DFT results

DFT (r2SCAN) run on Gd in Cmme finished: principal EFG component Vzz at the Gd site = 5.49 ×10²¹ V/m², gadolinium electric field gradient (EFG) asymmetry parameter = 0.83, magnitude of the Gd quadrupole coupling constant = 169 MHz, highest Gd NQR frequency = 93.5 MHz; vs measured: Gd (P63/mmc): quadrupole coupling = 108 MHz (for Gd, for ¹⁵⁵Gd, at 4.2 K, by Mössbauer spectroscopy, on a polycrystal)